In2AlAs3 (space group I-4m2), Hg substituting for Al, 1 in 5
functional: GGA-PBE
unit-cell edge length a: 4.292 angstrom
c lattice constant: 18.02 angstrom
average nearest-neighbor distance at the 4-coordinate dopant site: 2.686 angstrom
relative change in volume per atom: 1.460 %

Bi1 O2 Sc1 Se1 (space group Cmcm, No. 63)
functional: B3LYP
remark: doubtful: it includes the strain energy of another functional's geometry
mixing energy relative to Bi$_{2}$O$_{2}$Se and Sc$_{2}$O$_{2}$Se in the I4/mmm structure: 36.27 meV/atom

ordered In$_{0.5}$Ga$_{0.5}$N (space group P-4m2, No. 115), neutral $\mathrm{N_{Ga}}$, 32-atom simulation cell, with respect to the elemental phases
functional: LDA
remark: doubtful: it includes the strain energy of another functional's geometry
ΔE$_{f}$: 6.42 eV

ordered AlSe$_{0.625}$S$_{0.375}$ (space group P3m1, No. 156), $\mathrm{Cd_{Al}}$ (site 5 of 8), site fraction 1/24
functional: r2SCAN+D3(BJ)
remark: doubtful
total spin magnetic moment of the cell: 1 Bohr magnetons

tantalum(V) nitride (space group Cmcm, No. 63), (001) surface plane, 15.4 Å thick film
functional: RPBE
remark: doubtful: it includes the strain energy of another functional's geometry
surface energy: 1.48 J/m²

As1 Ga2 In1 Sb2 (space group P3m1, No. 156), (11-20) surface plane, 6.6 Å thick film
functional: BLYP
E$_{vac}$ − E$_{CBM}$: 3.94 eV

ilmenite nickel titanate (space group R-3, No. 148)
functional: AM05+U
magnetization M: 0.40 μ_B/atom
expt.: saturation moment per atom = 0.446 μB (in a saturating field, 1.5 K, pulsed-field magnetisation)

Mo1 Si2 Ti1 (space group P2$_{1}$/m, No. 11), (010) surface plane, 5.9 Å thick film
functional: LDA
work function φ: 4.62 eV

Cs2 H6 K1 Sc1 (space group Fm-3m, No. 225)
functional: GGA-PBEsol
calculated band gap E$_{g}$: 2.68 eV

ordered Hf$_{0.75}$Ti$_{0.25}$O$_{2}$ (space group P-43m, No. 215), neutral $\mathrm{v_{O}}$ (4-fold site), 24-atom simulation cell, with respect to the elemental phases
functional: MACE-MPA-0 (machine-learned potential)
ΔE$_{f}$: 5.18 eV

rhombohedral lanthanum oxyfluoride, neutral $\mathrm{v_{F}}$, calculated in a cell of 24 atoms
functional: GGA-PBEsol
total spin magnetic moment of the cell: 1 Bohr magnetons
max. atomic spin moment m$_{s}$: 0.048 Bohr magnetons

gamma-TiCu
functional: LDA
remark: doubtful: it includes the strain energy of another functional's geometry
formation enthalpy: -0.15 eV atom⁻¹
expt.: formation enthalpy = -0.0995 eV/atom (powder, high-temperature calorimetry)

BiSbBr6 (space group R3), Pb substituting for Bi, 1 in 4
functional: PET-OMat-S+D3(BJ) (machine-learned potential)
substitutional energy: 0.15 eV

O6 Si2 Ti1 (space group C2, No. 5)
functional: GGA-PBEsol
mean clamped-ion dielectric constant: 2.887
long-wavelength refractive index n$_{∞}$ averaged over polarisation directions: 1.699

As1 C8 Si9 (space group Cm, No. 8), middle pair
functional: r²SCAN
calculated max. energy gap near E$_{F}$: 1.875 eV
calculated occupied-unoccupied gap: 0.000 eV

Na2 P1 S3 (space group C2/m, No. 12), (110) surface plane, 5.6 Å thick film
functional: HSE06@PBE
calculated band gap E$_{g}$: 4.08 eV

Pt2GeSi (space group Pmn21), (100) surface, 7.3 Å film
functional: r²SCAN
work function φ: 4.86 eV

ordered Hf$_{0.5}$Ti$_{0.5}$Si$_{2}$ (space group Amm2, No. 38), neutral $\mathrm{v_{Ti}}$, 30-atom simulation cell, with respect to the elemental phases
functional: GGA-PBE
ΔE$_{f}$: 2.66 eV

ScAlN2 (space group P4/mmm), (110) surface, 6.4 Å film
functional: PET-OMat-S (machine-learned potential)
surface energy: 1.02 J/m²

rubidium nickel chloride (space group P6$_{3}$/mmc, No. 194), neutral $\mathrm{v_{Ni}}$, calculated in a cell of 30 atoms
functional: GGA-PBEsol
total spin magnetic moment of the cell: 7.998 Bohr magnetons
max. atomic spin moment m$_{s}$: 1.299 Bohr magnetons

Pt7 Si8 Ti1 (space group Pm, No. 6), neutral $\mathrm{Ti_{Pt}}$ (site 3 of 7), calculated in a cell of 32 atoms
functional: r²SCAN
DOS near E$_{F}$ (about ±0.4 eV): 0.327 states/eV per atom

Zn3CdTe2Se2 (space group Fmm2)
functional: GGA-PBE
effective mass of electrons: 0.07 m0

Bi1 Sb1 Yb1 (space group Amm2, No. 38)
functional: r²SCAN
remark: doubtful: it includes the strain energy of another functional's geometry
formation enthalpy: -0.67 eV atom⁻¹

wurtzite AlAs (space group P63mc)
functional: GGA-PBE
highest Γ-point phonon frequency of the simulation cell: 349.3 1/cm